ScK3Cl6 [Fm-3m, no. 225]; GGA-PBEsol; volume: 30.7 Å³/atom
B4 magnesium sulfide; PET-OMat-S (machine-learned potential); volume: 23.1 Å³/atom; vs measured: MgS (Fm-3m): volume 17.61 Å³/atom (diffraction)
WMoAl10 [P312], +1% biaxial strain in the (0001) plane; EAM (force field); volume: 17.2 Å³/atom
BaSr2Ti3O9 [P4/mmm], +0.8% biaxial strain in the (001) plane; rigid-ion Morse (force field); volume: 12.4 Å³/atom
B1 indium nitride; AM05; volume: 12.6 Å³/atom; vs measured: InN (P63mc): volume 15.39 Å³/atom (diffraction)
niobium phosphide (NbP) [P6_3/mmc, no. 194]; PET-OMAD-S (machine-learned potential) (remark: doubtful: it relaxed to a cell whose proportions differ from the given one's by over 8%); volume: 16.0 Å³/atom
Zn2MgO3 [P-3m1, no. 164]; rigid-ion Morse (force field); volume: 9.2 Å³/atom
PbCuHfO4 [I4mm]; MACE-MPA-0 (machine-learned potential); volume: 13.8 Å³/atom
Cu2Sb-type dimanganese antimonide; PET-OMat-S (machine-learned potential); volume: 16.8 Å³/atom; vs measured: volume 18.17 Å³/atom (diffraction)
Cr2Fe2Zr2Si5 [Ibam]; GGA-PBE; volume: 13.6 Å³/atom
A15 SnMo3 [Pm-3n, no. 223]; MACE-MPA-0 (machine-learned potential); volume: 16.6 Å³/atom
SnSi3O8 [C2, no. 5], ε_[010] = -1.5%, uniaxial; rigid-ion Morse (force field); volume: 14.6 Å³/atom